First-principles data

1. Pd3Bi2S2 [R-3m], neutral Bi-on-S antisite, 28-atom cell, from the pure elements: PET-OMAD-S (machine-learned potential) ΔEf 0.75 eV
2. Mo3Co3Sn2Si2 [Pm, #6]: r2SCAN meta-GGA atomic volume 15.2 Å³ per atom
3. Hf3Se5Te [Cm, #8], nanosheet, 1 layer: PBE+D3(BJ) CBM depth below vacuum 4.91 eV
4. MoSnSi [P3212, #153]: DFT-LDA (remark: doubtful: it includes the strain energy of another functional's geometry) heat of formation -0.07 eV per atom
5. GaAl3N3P [P3m1], (11-20) surface, 8.3 Å film: r2SCAN meta-GGA theoretical bandgap 0.96 eV
6. Ti2CuAl3 [Cm, #8], (010) surface, 5.8 Å film: DFT (PBE) surface energy γ 1.76 J/m²
7. YAl3P4 [Cm]: vdW-DF-C09 mh* (harmonic average over directions) 1.103 m_e
8. In2PSb, (11-20)-oriented film, about 8 Å thick (on the ordered crystal's own axes), with As for the outermost P: r2SCAN meta-GGA (remark: doubtful) density of states within about 0.2 eV of the Fermi energy 0.481 states/eV per atom
9. NaCl-type CaSe: DFT-LDA theoretical bandgap 1.97 eV; vs measured: band gap 3.85 eV
10. Y2ScAlN4 [R3m]: PET-OMAD-S (machine-learned potential) (remark: without LO-TO splitting) highest Γ-point phonon frequency 647 cm-1
11. ScAlGa2S6 [R3, #146]: HSE06 hybrid DFT (remark: doubtful: it includes the strain energy of another functional's geometry) formation energy referenced to the R3c phases of ScGaS3 and AlGaS3 5.909 meV atom⁻¹
12. WSeTe [P-6m2, #187], neutral Se on the W site (next to 6 Se), 24-atom cell, from the pure elements: DFT-LDA (remark: doubtful: it includes the strain energy of another functional's geometry) ΔEf 3.99 eV